Simulation summary

B2 PdCu; LDA; V/N: 13 Å³/atom [expt.: volume 13.34 Å³/atom (diffraction)]
cubic BaFeO3 [Pm-3m], at 1.5 GPa; rSCAN; V/N: 12 Å³/atom [expt.: BaFeO3 (R3m) at ambient pressure: volume 13.08 Å³/atom (293 K, diffraction)]
CuAuSn [I4/mmm], +4.5% uniaxial strain along [110]; MS0; V/N: 18 Å³/atom
TaNb2Cr2Mo [Cmmm], -1.2% biaxial strain in the (010) plane; LDA; V/N: 15 Å³/atom
Ba3SnS4 [Pmm2], at 6 GPa; r2SCAN+SOC; V/N: 27 Å³/atom
MgY3GaSi [I4/mmm]; PET-OMAD-S (machine-learned potential); V/N: 23 Å³/atom
SrSnSSe [Pmm2]; HSE06; V/N: 28 Å³/atom
SiGe [R-3m]; SCAN; V/N: 21 Å³/atom
CdBePH [P3m1]; r2SCAN; V/N: 14 Å³/atom
Ti2PbO2 [I4/mmm]; r2SCAN+rVV10; V/N: 15 Å³/atom
YInSc2B2N6 [Cm]; r2SCAN; V/N: 11 Å³/atom
Sn2Si3 [R3m]; BEEF-vdW; V/N: 27 Å³/atom